FeCdO₂ (#123) was studied in HSE06, where its largest atomic spin magnetic moment equals 3.674 μB.
Within PBE+D3(BJ), Ta₂W₂SSe₇ (#156) is found to have an atomic volume of 20.3 A^3/atom.
Within GFN1-xTB (tight binding), CSi₁₁ (#8) is found to have an atomic volume of 19.9 A^3/atom.
W₄Ti (#12) (uniaxial [010] strain of -0.75%) was studied in PBE, where its D(E) averaged from about 0.2 eV below to about 0.2 eV above EF equals 0.630 states/eV per atom, its energy relative to the unstrained structure equals 0.812 meV atom⁻¹ and its uniaxial stress (tension positive) equals -2.114 GPa.
wurtzite magnesium telluride (relaxed from Cmc2_1) was studied in PBE, where its atomic volume equals 34.5 A^3/atom. When it is measured, the volume is 32.42 Å³/atom (diffraction).
Within r2SCAN, wurtzite aluminium nitride (#186) is found to have an atomic volume of 10.4 A^3/atom. In experiments on it, the volume is 10.43 Å³/atom (diffraction).
Within PBEsol, VSi4C5 (P3m1) is found to have a total magnetic moment per atom of 0.05 Bohr magnetons per atom.
Within r2SCAN, TlBr (F-43m) is found to have a hole effective mass mh* harmonically averaged over directions of 1.413 mₑ. In the lab, TlBr (cubic, Pm-3m) shows a hole mass of 0.7 m_e (polaron).
VTiHfN₃ (#107) (-0.5% (001) biaxial strain) was studied in PBEsol, where its atomic volume equals 9.8 A^3/atom.
NbTiGe₂Si₂ (#5) was studied in PBEsol, where its atomic volume equals 14.9 A^3/atom.
Within SevenNet-l3i5 (machine-learned potential), FeCoPt6 (P4mm) is found to have a ΔHf of -0.08 eV/atom.
Within PBE, AlB2-type tantalum diboride (shear strain of +2.25% between the [11-20] and [1-100] directions) is found to have a D(E) averaged from about 0.2 eV below to about 0.2 eV above EF of 0.342 states/eV per atom, an average vF of 8.531 10⁵ m/s, an energy relative to the unstrained structure of 3.318 meV atom⁻¹ and a σ_shear of 5.001 GPa.
ZnCd₂S₃ (#156) was studied in vdW-DF-cx, where its hole effective mass mh* harmonically averaged over directions equals 0.313 mₑ.
A freestanding sheet of molybdenum(IV) selenide (using the MoS₂ cell parameters) was studied in PBEsol, where its E_vac − E_CBM equals 3.84 eV.
Within LAK, iron monoantimonide (#194) (ferromagnetic (0001) planes stacked antiferromagnetically) is found to have a D(E) averaged from about 0.4 eV below to about 0.4 eV above EF of 0.651 states/eV per atom and a largest atomic spin magnetic moment of 2.172 μB.
Within revPBE, O3-sodium cobalt oxide (#166) (at a pressure of 10 GPa) is found to have an atomic volume of 9.3 A^3/atom.
ZrSn3Te8 (R-3m) was studied in r2SCAN, where its atomic volume equals 33.7 A^3/atom.
Within MACE-MPA-0+D3(BJ) (machine-learned potential), GeSi₅N₈ (#6) (-1% (001) biaxial strain) is found to have an energy relative to the unstrained structure of 3.039 meV atom⁻¹ and a mean in-plane normal stress in the tension-positive convention of -4.604 GPa.
Within PBEsol, In5AlP6 (Cm) (+3% uniaxial strain along [001], other dimensions held) is found to have a calculated bandgap energy of 0.68 eV.
Within GW (G0W0@PBE), GaAl2PAs2 (P3m1) (+2% biaxial strain in the (0001) plane) is found to have a calculated bandgap energy of 1.75 eV.
Bi₂OTe₂ (#129) (using the Bi₂OSe₂ cell parameters) was studied in HSE06@PBE, where its calculated lowest direct band-gap energy E_dir equals 0.608 eV.
Cs₂Ge₂Cl₃Br₃ (#115) was studied in PET-OMat-S (machine-learned potential), where its ΔHf equals -1.36 eV/atom.
Within LDA, Sc₂YLaO₆ (#164) (+0.75% (0001) biaxial strain) is found to have an atomic volume of 13.7 A^3/atom.
Within r2SCAN, Pb2CGe (Cm) (-1% biaxial strain in the (100) plane) (remark: doubtful) is found to have a D(E) averaged from about 0.4 eV below to about 0.4 eV above EF of 0.308 states/eV per atom.
Au₂Ti (#139) (+1.6% (001) biaxial strain) was studied in PBE, where its lowest ω_opt(Γ) (< 0 if imaginary) equals 115.9 cm-1.
alpha-Ta5Si3 (I4/mcm) (+0.8% biaxial strain in the (001) plane) was studied in r2SCAN, where its calculated bandgap energy equals 0.00 eV. Experimentally, unstrained Ta5Si3 (I4/mcm) has a band gap of 0 eV (metallic, no gap).
NdLiOS (P4/nmm) was studied in PBEsol, where its total magnetic moment per atom equals 0.75 Bohr magnetons per atom.
Mo₄SSe₆Te (#6) (uniaxial [010] strain of +4.5%) was studied in PBE+D3(BJ), where its atomic volume equals 20.5 A^3/atom.
cubic strontium zirconium oxide (#221) was studied in r2SCAN+rVV10, where its calculated bandgap energy equals 3.86 eV.
Within PBE, MoWN₂ (#164) (uniaxial [1-100] strain of -1.5%) is found to have a D(E) averaged from about 0.2 eV below to about 0.2 eV above EF of 0.434 states/eV per atom and an average vF of 7.435 10⁵ m/s.
Within PBE+D3(BJ), HgCd₂Mg₂Se₅ (#160) (using the Mg₂Cd₂HgS₅ cell parameters) is found to have a hole effective mass mh* harmonically averaged over directions of 0.227 mₑ.
cubic gallium(III) nitride was studied in PBE, where its atomic volume equals 11.8 A^3/atom. When GaN (P63mc) is measured, the volume is 11.52 Å³/atom (diffraction).